fluorite-type SrCl2: calculated and measured properties

Transverse speed of sound. Calculations give 2.258 km/s with SevenNet-0 (machine-learned potential), 2.149 km/s with PBE+D3(BJ), 2.15 km/s with PW91, 2.169 km/s with PBEsol, 2.219 km/s with r2SCAN, 2.131 km/s with PET-OMAD-S (machine-learned potential), 2.199 km/s with PET-MAD-S 1.6 (machine-learned potential), 2.094 km/s with PBE, 2.111 km/s with MACE-MPA-0 (machine-learned potential), 2.232 km/s with LDA, 2.204 km/s with revPBE+D3, 2.214 km/s with PET-OMAD-S+D3(BJ) (machine-learned potential) and 2.24 km/s with r2SCAN+rVV10. Measurements give 2.173 km/s (fluorite, single crystal, 298 K, isotropic Hill average from single-crystal elastic constants, Brillouin scattering), 2.168 km/s (fluorite, 300 K, isotropic Hill average from single-crystal constants, pulse ultrasonic elastic constants) and 2.178 km/s (fluorite, 300 K, Hill average from single-crystal constants, resonance).

Lattice constant a. Calculations give 6.959 Å with rev-vdW-DF2, 6.984 Å with rVV10, 6.801 Å with LDA, 6.934 Å with vdW-DF3-opt2, 7.039 Å with PBE, 6.994 Å with r2SCAN, 7.003 Å with PBE0, 6.95 Å with optB86b-vdW, 6.942 Å with SCAN, 7.091 Å with B3LYP, 6.914 Å with PBEsol, 7.007 Å with HSE06, 6.95 Å with r2SCAN+rVV10 and 7.006 Å with revTPSS. Measurements give 6.99 Å (CaF2 type), 6.98 Å (C1 (fluorite or antifluorite type)), 6.977 Å (fluorite type) and 7 Å (cubic).

Lattice thermal conductivity at 300 K. Calculations give 2.842 W/(m K) with PBEsol, 2.91 W/(m K) with r2SCAN, 2.627 W/(m K) with PET-MAD-S 1.6 (machine-learned potential), 3.029 W/(m K) with PET-MAD-S 1.6+D3(BJ) (machine-learned potential), 3.4 W/(m K) with r2SCAN+rVV10, 1.954 W/(m K) with PET-OMat-S (machine-learned potential), 2.528 W/(m K) with PET-OMAD-S (machine-learned potential), 3.421 W/(m K) with PET-OMAD-S+D3(BJ) (machine-learned potential) and 2.746 W/(m K) with PET-OMat-S+D3(BJ) (machine-learned potential). Measurements give 2.11 W/(m K) (thermal conductivity, ceramic, 300 K, hot-pressed, impure, corrected for 3 vol% TiO2 opacifier), 2.3 W/(m K) (thermal conductivity, 300 K) and 2.2074 W/(m K) (thermal conductivity, ceramic, 299.01 K, hot pressed with 3 vol% TiO2, corrected for TiO2 and radiation, radial heat flow).

Formation energy. Calculations give -2.757 eV/atom with LDA, -2.773 eV/atom with B3LYP, -2.86 eV/atom with vdW-DF2, -2.873 eV/atom with PET-MAD (a learned potential that was trained on r2SCAN), at its own relaxed structure and not DFT's, -2.678 eV/atom with HSE06, -2.853 eV/atom with r2SCAN, -2.579 eV/atom with SevenNet-0 (machine-learned potential), -2.696 eV/atom with PBE0, -2.687 eV/atom with PET-OMAD-S+D3(BJ) (machine-learned potential), -2.545 eV/atom with PBE, -2.449 eV/atom with RPBE, -2.703 eV/atom with BEEF-vdW, -2.923 eV/atom with r2SCAN+rVV10 and -2.742 eV/atom with vdW-DF3-opt2. Measurements give -828 kJ/mol, or -2.86 eV/atom (formation enthalpy, standard enthalpy, from Born-Haber cycle data), -828.4 kJ/mol, or -2.862 eV/atom (formation enthalpy, 298 K), -828.9 kJ/mol, or -2.864 eV/atom (formation enthalpy, cubic, 298 K) and -833.85 kJ/mol, or -2.8808 eV/atom (formation enthalpy, 298.15 K).

C12. Calculations give 20.85 GPa with PBEsol, 21.1 GPa with r2SCAN+rVV10, 18.3 GPa with PBE0, 19.5 GPa with r2SCAN, 15.1 GPa with BLYP, 18.1 GPa with HSE06, 25.35 GPa with LDA, 19.9 GPa with rev-vdW-DF2, 19.82 GPa with MACE-MPA-0 (machine-learned potential), 16.7 GPa with B3LYP, 21 GPa with HSE06+D3, 18.7 GPa with vdW-DF2, 17.11 GPa with PBE and 17.4 GPa with revPBE+D3. Measurements give 16 GPa (fluorite, single crystal, 300 K, ultrasonic).

Thermal expansion at 300 K. Calculations give 19.57 10⁻⁶/K with LDA, 21.98 10⁻⁶/K with r2SCAN, 22.87 10⁻⁶/K with PBEsol and 23.57 10⁻⁶/K with PET-OMAD-S (machine-learned potential). Measurements give 20.8 10⁻⁶/K (273 K, constant term of fitted polynomial, slightly extrapolated to 0 °C, X-ray diffraction).

Debye temperature. Calculations give 227.2 K with PBE, 247.8 K with PET-OMAD-S+D3(BJ) (machine-learned potential), 236.2 K with PBE+D3(BJ), 238.1 K with revPBE+D3, 235.6 K with PET-OMAD-S (machine-learned potential), 242.4 K with r2SCAN, 250.5 K with LDA, 233.3 K with PW91, 240.4 K with PET-MAD-S 1.6 (machine-learned potential), 246 K with r2SCAN+rVV10, 239.5 K with PBEsol, 244.4 K with SevenNet-0 (machine-learned potential) and 229.8 K with MACE-MPA-0 (machine-learned potential). In the lab it is 236.7 K (fluorite, single crystal, 298 K, from elastic constants, isotropic Hill average from single-crystal elastic constants, Brillouin scattering) and 235.7 K (fluorite, 300 K, from elastic constants, from Hill average velocities, pulse ultrasonic elastic constants).

Longitudinal speed of sound. Calculations give 4.131 km/s with PBE, 4.382 km/s with PET-OMAD-S+D3(BJ) (machine-learned potential), 4.272 km/s with PBEsol, 4.347 km/s with r2SCAN, 4.458 km/s with LDA, 4.362 km/s with PET-MAD-S 1.6 (machine-learned potential), 4.183 km/s with PET-OMAD-S (machine-learned potential), 4.4 km/s with r2SCAN+rVV10, 4.236 km/s with PBE+D3(BJ), 4.307 km/s with revPBE+D3, 4.38 km/s with SevenNet-0 (machine-learned potential), 4.264 km/s with MACE-MPA-0 (machine-learned potential) and 4.271 km/s with PW91. In the lab it is 4.284 km/s (fluorite, 298 K, isotropic Hill average from single-crystal constants, Brillouin scattering elastic constants).